Simulation summary

evGW0 from r²SCAN run on double perovskite strontium yttrium tantalate finished: minimum vertical QP gap in eigenvalue-only self-consistent GW with fixed W (evGW0) = 6.48 eV [experiment: band gap 4.7 eV (powder, diffuse reflectance)]